Compound; Symmetry; Case; Method; Remark; Result; measured
CuAu-type NbIr; -; -; PBE; -; "G-modulus 106.7 GPa; Young modulus 282 GPa"; Young's modulus = 268 GPa (L1_0)
Ba1 Fe1 H8; #38; -; r²SCAN; -; magnetic moment 0.00 μB per atom; -
Al6 Ca2 Na1; #141; -; r²SCAN; -; E_f -0.24 eV/atom; -
Cs2TlLuF6; Fm-3m; -; r2SCAN+rVV10; -; magnetic moment 0.00 μB per atom; -
C2N2S; Pmn21; -; r2SCAN+D4; -; volume 19.8 Å³ per atom; C2N2S (Pbca): volume = 18.88 Å³/atom (diffraction)
Ni2 O5 P1; #141; -; PBE; -; "ρ_calc 4.47 g/cm^3; E_hull (compound itself excluded from the hull) -16 meV per atom; energy of cohesion 4.95 eV/atom; density of states at the Fermi level 0.12 per eV per atom"; -
Na1 O8 Sb3; #3; -; r²SCAN; -; E_f -1.58 eV/atom; -
Bi2 Mg2 Yb1; #164; -; r2SCAN+rVV10; -; "ρ_calc 7.27 g/cm^3; E_hull (compound itself excluded from the hull) -82 meV per atom; energy of cohesion 2.84 eV/atom"; -
Cu1 O5 Pb4; #11; -; r²SCAN; -; computed minimum direct energy gap 1.27 eV; -
B1 Be2 P2; #10; -; r²SCAN; -; magnetic moment 0.00 μB per atom; -
Co1 Mg1 Si1; #62; -; the RPA on formation and cohesion (on PBEsol's orbitals); from ferromagnetic hcp Co; compound formation energy from RPA total energies -0.33 eV/atom; -
In2 Sn1 Te4; #82; -; r2SCAN+rVV10; -; E_f -0.29 eV/atom; -
NaMgFeF6; Pm; -; r2SCAN+U; -; E_f -3.12 eV/atom; -
Eu(OH)2; P-3m1; -; r2SCAN+U, with Eu²⁺ and U = 5 eV; -; "energy position of the first unoccupied 4f state from r²SCAN+U 13.5 eV; r2SCAN+U energy of the highest occupied 4f state 2.9 eV"; -
NaGaH4; Cmcm; -; r²SCAN; -; "ρ_calc 1.96 g/cm^3; energy of cohesion 2.37 eV/atom"; -
F4 Mn1 Na4 O1; #160; -; r2SCAN+U; -; magnetic moment 0.00 μB per atom; -
tantalum tetrabromide; #12; -; r2SCAN+rVV10; -; computed Eg 1.20 eV; -
Li1 O2 V1; #194; -; HSE06; -; computed Eg 1.55 eV; -
Ag1 As1 In2 Se2; #119; -; r2SCAN+rVV10; -; "ρ_calc 5.68 g/cm^3; E_hull (compound itself excluded from the hull) 11 meV per atom; energy of cohesion 3.26 eV/atom"; -
NiFe2O4; Cmc21; -; r2SCAN+U; -; E_f -1.53 eV/atom; NiFe2O4 (cubic, Fd-3m): formation enthalpy = -1077 kJ/mol
F4 K1 O1 Pa1; #2; -; r²SCAN; -; "ρ_calc 4.91 g/cm^3; E_hull (compound itself excluded from the hull) 31 meV per atom; energy of cohesion 5.72 eV/atom"; -
1H-CaAlSi; P-6m2; -; r²SCAN; -; "ρ_calc 2.36 g/cm^3; energy of cohesion 3.89 eV/atom; density of states at the Fermi level 0.32 per eV per atom"; -
Co3 O10 Rb2 S2; #12; -; r²SCAN; -; "ρ_calc 2.63 g/cm^3; energy of cohesion 4.42 eV/atom"; -
LiIO3; P63; -; r²SCAN; -; "ρ_calc 4.52 g/cm^3; E_hull (compound itself excluded from the hull) -66 meV per atom; energy of cohesion 3.27 eV/atom"; density = 4.502 g/cm³ (305 K)
Li1 Pt3; #194; -; r²SCAN; -; E_f -0.39 eV/atom; -
BaSrI4; P2/m; -; HSEsol; -; "computed minimum direct energy gap 4.52 eV; bandgap calculated with spin–orbit coupling (SOC) 4.25 eV; ρ_calc 4.09 g/cm^3; E_hull (compound itself excluded from the hull) 46 meV per atom"; -
Cr1 Hf1 Si1; #62; -; PBE; -; bulk elastic modulus 176 GPa; -
F7 Fe1 Ti1; #98; -; r2SCAN+U; -; magnetic moment 0.00 μB per atom; -
Fe7 Sn1; #229; double counting: fixed, kelvin: 1200; PBEsol+DMFT at 1200 K with a fixed double counting; -; magnetic-ion contribution to the states at the poorer edge of the DMFT gap (0 if there is no gap or a wide band sets it) 0.0 %; -
Cl1 Si1 Th1; #164; -; optB86b-vdW; -; magnetic moment 0.00 μB per atom; -
H1 O2 Sr1 V1; #123; transition: Néel; PBE force theorem; -; "paramagnetic Curie temperature θp (force theorem) -395 K; magnon bandwidth from the magnetic force theorem 164 meV; force-theorem magnon velocity 38.2 km s⁻¹"; -
Be2 C2 Hf1; #164; -; HSE06; -; "ρ_calc 8.01 g/cm^3; E_hull (compound itself excluded from the hull) 58 meV per atom"; -